Computed values

AgCuCdGeSe2S2 (space group No. 5)
functional: AM05+U
electron effective mass: 0.07 m_e

In3AlP3As (space group No. 8), in the unit cell of In3AlP3Sb
functional: HSE06
calculated smallest direct gap: 1.191 eV

Pb5STe4 (space group R3m)
functional: r2SCAN+rVV10
hole mass (harmonic mean over directions): 0.698 m_e

MoHfFeAl (space group P4mm)
functional: mBEEF
magnetic moment: 0.38 μB/atom

Li2S (lithium sulfide) (space group No. 62)
functional: HSE06+BSE
refractive index at 589 nm with excitons: 2.390

Hg4MgZnSe4Te2 (space group C222)
functional: HSE06
volume: 29.6 Å³/atom

Mn4FeGa intermetallic (space group No. 12)
functional: HSEsol
density of states within about 0.4 eV of the Fermi level: 0.469 states/eV per atom
spin polarisation near the Fermi level: -46.97 %
largest spin moment on one atom: 4.124 μB

ZrRhAs (zirconium rhodium arsenide) (space group No. 216)
functional: RPA@r2SCAN
formation energy: -1.07 eV/atom

chalcopyrite InGaP2 (space group I-42d)
functional: HSE06
calculated band gap: 1.96 eV
experimental value: Ga0.5In0.5P (alloy, F-43m): band gap = 1.92 eV (298 K, totally disordered alloy, near 1:1 Ga:In)

Mg3ZnSn2O8 (magnesium zinc tin oxide) (space group No. 164)
functional: SCAN+rVV10
remark: doubtful: it includes the strain energy of another functional's geometry
formation energy: -2.14 eV/atom

SrSnF6 (strontium tin fluoride) (space group No. 149), +3.6% shear deformation between [11-20] and [1-100]
functional: r2SCAN
energy relative to the unstrained cell: 0.400 meV/atom
shear stress: 0.212 GPa

TaMo7 intermetallic (space group No. 65)
functional: EAM (force field)
bulk modulus: 258 GPa

NiCuIn4 intermetallic (space group No. 123), in the unit cell of NiAuIn4
functional: r2SCAN
density of states within about 0.2 eV of the Fermi level: 0.370 states/eV per atom

Sc2PtAg intermetallic (space group No. 123)
functional: vdW-DF-cx
mean Fermi velocity: 5.002 10⁵ m/s

alpha-cristobalite GeO2, under biaxial strain of -1% in the (100) plane
functional: r2SCAN
lowest optical phonon at the zone centre (negative if imaginary): 72.33 cm⁻¹
mean electronic relative permittivity: 2.805
long-wavelength refractive index (mean over directions): 1.675
experimental value: unstrained GeO2 (P42/mnm): electronic permittivity = 4.4 (along c); unstrained GeO2 (amorphous): refractive index = 1.606 (fused)

Y3BiO (yttrium bismuth oxide) (space group No. 221)
functional: MACE-MPA-0 (machine-learned potential)
highest zone-centre vibration of the computed cell: 305.4 cm⁻¹

MgNbCuNi intermetallic (space group No. 216), in the unit cell of MgNbIrNi
functional: r2SCAN
calculated band gap: 0.00 eV

Hg2Cd2SeTe3 (space group Fmm2)
functional: r2SCAN
density: 6.692 g/cm³
mean distance to the nearest neighbour: 2.743 Å
lattice constant a: 9.144 Å
lattice constant b: 9.159 Å
lattice constant c: 12.89 Å
mean distance from the Hg site to its 4 nearest neighbours: 2.806 Å

ZrPdGeSi (space group No. 31)
functional: HSE12
calculated band gap: 0.00 eV

YMoN3 (yttrium molybdenum nitride) (space group No. 40), ε_biax = +1.5% in the (010) plane, all other strains zero
functional: GLLB-SC
calculated band gap: 2.11 eV

La2Lu2S4TeSe (space group C2)
functional: HSE06
formation energy: -2.17 eV/atom

LuTi2TaO8 (lutetium titanium tantalum oxide) (space group No. 119)
functional: r2SCAN
remark: without LO-TO splitting
highest zone-center phonon: 915 cm-1

YCuZn intermetallic (space group No. 63), in the unit cell of YPdZn
functional: r2SCAN+SOC
density of states within about 0.2 eV of the Fermi level: 0.609 states/eV per atom

CaIrSn intermetallic (space group No. 129), under biaxial strain of +3% in the (001) plane
functional: PBEsol
volume: 23.4 Å³/atom